Ag5Ir (Cmmm, orthorhombic) / HSE06 / theoretical E_gap 0.00 eV
AgF2H (P6_3/mmc, hexagonal), [1-100], [0001] shear strain component = +4.5% / HSE06 / theoretical E_gap 3.60 eV
HgMg2STe2 (Imm2, orthorhombic) / HSE06 / theoretical E_gap 1.76 eV
MgGeN2 (R-3m), +3% biaxial strain in the (10-10) plane / N12 / theoretical E_gap 2.16 eV [expt.: MgGeN2 (Pna21): band gap = 4.28 eV (film, optical transmittance)]
double perovskite Sr2AlTaO6 (Fm-3m), +1% biaxial strain in the (110) plane / PBEsol / theoretical E_gap 3.56 eV
CdPb3S2Te2 (Pmmm, orthorhombic) / HSE06 / theoretical E_gap 0.50 eV
Mn5SbAs4 (Immm) / HSE06 / theoretical E_gap 0.00 eV
ordered MoSe0.5Te1.5 (Pm, monoclinic), uniaxial ε_[100] = +3%, ε_⊥ = 0 / LDA / theoretical E_gap 0.00 eV
CaCs2H4 (I4/mmm, tetragonal) / TPSS / theoretical E_gap 3.39 eV
ScSnTe3 (P-31m, trigonal) / SCAN+rVV10 / theoretical E_gap 0.43 eV
ordered GaAs0.2Sb0.8 (Cm, monoclinic) / HSE06 / theoretical E_gap 0.67 eV [expt.: GaAs0.2Sb0.8 (alloy, F-43m): band gap = 0.68 eV (polycrystal, 300 K, optical)]
MoCu2Al (P2/m) / HSE06 / theoretical E_gap 0.00 eV
Cl2HIn (R-3m, rhombohedral) / LDA / theoretical E_gap 2.33 eV
TaPt2S5Te (Cm) / HSE06+D3(BJ) / theoretical E_gap 0.00 eV
CrF6Ni (R-3, rhombohedral) / r2SCAN / theoretical E_gap 0.32 eV
FeIr2Zr (P4/mmm, tetragonal) / HSE06 (remark: doubtful: the cell isn't fully relaxed) / theoretical E_gap 0.00 eV
chalcopyrite As2CdSi (I-42d, tetragonal), +1% (100) biaxial strain / HISS / theoretical E_gap 1.90 eV [expt.: unstrained As2CdSi (chalcopyrite, I-42d): band gap = 1.55 eV (298 K, direct)]
CsI2 (C2/m, monoclinic) / r2SCAN / theoretical E_gap 1.86 eV
Al3BPAsSb2 (Amm2) / PBEsol+D3(BJ)-ATM / theoretical E_gap 0.00 eV
Ge4Se4SnTe (R3m, rhombohedral) / HSE06 / theoretical E_gap 0.42 eV
GaHfZr (P4/nmm, tetragonal) / HSE06 / theoretical E_gap 0.00 eV
Nb5Ti (Cmmm, orthorhombic), at 7.5 GPa / HSE06 / theoretical E_gap 0.00 eV
δ-AuSn / SCAN / theoretical E_gap 0.00 eV [expt.: band gap = 0 eV (B8_1, a metal, no gap)]
Rb2PbCl6 (P-3m1), on the lattice of Cs2PbCl6 / HISS+SOC / theoretical E_gap 3.42 eV